{"formula": "Ga2AlN3", "sg": "Cm", "case": "Cm order with 39% unlike pairs", "xc": "HSE06@PBE", "calculated smallest direct gap [eV]": 3.856, "lab value": "Ga2AlN3 (alloy, P63mc): band gap 4.09 eV (film, photoluminescence peak)"}
{"formula": "CsBiCl6", "sg": "R-3m", "xc": "HSEsol", "calculated smallest direct gap [eV]": 1.926}
{"formula": "RbCdSbCl6", "sg": "P312", "case": "under biaxial strain of -1.2% in the (0001) plane", "xc": "r2SCAN", "calculated smallest direct gap [eV]": 3.823}
{"formula": "CH4N2Se", "sg": "Pmc21", "xc": "HSE06+D3", "calculated smallest direct gap [eV]": 4.041}
{"formula": "MgHg5Se6", "sg": "R3", "xc": "HSE06", "calculated smallest direct gap [eV]": 0.427}
{"formula": "GaAlPAs", "sg": "Pmm2", "case": "-1% biaxial strain in the (001) plane", "xc": "HSE06", "calculated smallest direct gap [eV]": 2.187}
{"formula": "C8H10P2", "sg": "P21/c", "case": "under 4 GPa", "xc": "LDA", "calculated smallest direct gap [eV]": 2.883}
{"formula": "ordered BiOCl0.5Br0.5", "case": "2D slab, ε_biax = -1% in plane", "xc": "r2SCAN", "calculated smallest direct gap [eV]": 3.658}
{"formula": "C10H6Se2", "sg": "P-1", "case": "under 0.5 GPa", "xc": "HSE12", "calculated smallest direct gap [eV]": 3.333}
{"formula": "ordered Sr3Si0.75Ge0.25O", "sg": "Pm", "case": "uniaxial strain ε = +1.5% along [001]", "xc": "CAM-B3LYP", "calculated smallest direct gap [eV]": 3.220}
{"formula": "ordered Mg0.25Hg0.75S", "sg": "R3m", "xc": "GW (G0W0@r2SCAN)", "calculated smallest direct gap [eV]": 0.735}
{"formula": "ordered Mg0.5Cd0.5S0.25Se0.75", "sg": "P3m1", "xc": "HSE06", "calculated smallest direct gap [eV]": 2.301, "shear modulus (Hill average) [GPa]": 17.25, "Young's modulus (Hill average) [GPa]": 46.62, "elastic constant C11 [GPa]": 76.82, "elastic constant C12 [GPa]": 43.45, "elastic constant C13 [GPa]": 36.97}
{"formula": "CdGeCl6", "sg": "R-3", "xc": "HSE06", "calculated smallest direct gap [eV]": 3.027, "shear modulus (Hill average) [GPa]": 14.38, "Young's modulus (Hill average) [GPa]": 36.54, "elastic constant C11 [GPa]": 39.76, "elastic constant C12 [GPa]": 12.42, "elastic constant C13 [GPa]": 20.34}
{"formula": "Li3N", "sg": "P6/mmm", "xc": "HSE06", "calculated smallest direct gap [eV]": 2.226}
{"formula": "SrCaMgPAs", "sg": "Cmc21", "case": "+3.6% (100) biaxial strain, out-of-plane dimension fixed", "xc": "r2SCAN", "calculated smallest direct gap [eV]": 1.750}
{"formula": "ZrSnS4", "sg": "C2/m", "case": "on the lattice of ZrTiS4", "xc": "r2SCAN+rVV10", "calculated smallest direct gap [eV]": 1.161}
{"formula": "Mg2TiO4", "sg": "Imma", "case": "on the lattice of Mg2SiO4", "xc": "GW (G0W0@PBEsol)", "calculated smallest direct gap [eV]": 6.733}
{"formula": "ordered Cs0.5Rb0.5CaP", "sg": "P4mm", "xc": "HSE06", "calculated smallest direct gap [eV]": 2.578, "hole mass (harmonic mean over directions) [m_e]": 0.937}
{"formula": "In2ZrCl6", "sg": "P-31m", "case": "under 1.5 GPa", "xc": "LDA", "calculated smallest direct gap [eV]": 1.565}
{"formula": "ordered AlSb0.6As0.4", "sg": "C2", "xc": "TASK", "calculated smallest direct gap [eV]": 2.459}
{"formula": "BaAg2SiSe2Te2", "sg": "Fmm2", "xc": "HSE06", "calculated smallest direct gap [eV]": 1.466}
{"formula": "HgHfN2", "sg": "P3m1", "xc": "B3PW91", "calculated smallest direct gap [eV]": 1.704}
{"formula": "C9H5N", "sg": "P-1", "case": "under 3 GPa", "xc": "B3LYP", "calculated smallest direct gap [eV]": 4.199}
{"formula": "SrCF", "sg": "C2/m", "xc": "GW (G0W0@HSE06)", "calculated smallest direct gap [eV]": 6.849}